NaAlGe (P4/nmm): theory against experiment

Lattice constant c. In the lab it is 7.415 Å (anti-PbFCl type, single crystal, single-crystal XRD) and 7.427 Å (diffraction). Calculations give 7.343 Å with vdW-DF3-opt2, 7.393 Å with vdW-DF-cx, 7.548 Å with RPBE, 7.371 Å with hybrid DFT (HSE06), 7.158 Å with HSE06+D3, 7.535 Å with revPBE, 7.359 Å with DFT (PBEsol), 7.369 Å with PBE0, 7.34 Å with DFT (r2SCAN), 7.33 Å with r2SCANh, 7.32 Å with r2SCAN+rVV10, 7.217 Å with DFT (LDA), 7.444 Å with DFT (PBE) and 7.346 Å with r2SCAN0.

Lattice constant a. Experiment gives 4.163 Å (anti-PbFCl type, tetragonal, XRD) and 4.164 Å (diffraction). Calculations give 4.163 Å with hybrid DFT (HSE06), 4.181 Å with optB88-vdW, 4.158 Å with PBE0, 4.134 Å with r2SCAN+rVV10, 4.087 Å with HSE06+D3, 4.14 Å with SCAN, 4.133 Å with revTPSS, 4.191 Å with DFT (PBE), 4.166 Å with rev-vdW-DF2, 4.2 Å with rVV10, 4.131 Å with OFR2, 4.145 Å with DFT (PBEsol), 4.098 Å with DFT (LDA) and 4.143 Å with DFT (r2SCAN).

Volume. Measurements give 21.46 Å³/atom (diffraction). Calculations give 22.7 Å³/atom with BLYP, 21.8 Å³/atom with DFT (PBE), 21.31 Å³/atom with WC, 21.06 Å³/atom with PET-OMAD-S (machine-learned potential), 21.23 Å³/atom with PBE0, 21.06 Å³/atom with DFT (r2SCAN), 20.18 Å³/atom with revPBE+D3, 20.2 Å³/atom with DFT (LDA), 21.3 Å³/atom with hybrid DFT (HSE06), 21.07 Å³/atom with DFT (PBEsol), 21.64 Å³/atom with BEEF-vdW, 22.48 Å³/atom with RPBE, 19.93 Å³/atom with HSE06+D3 and 21.16 Å³/atom with vdW-DF3-opt2.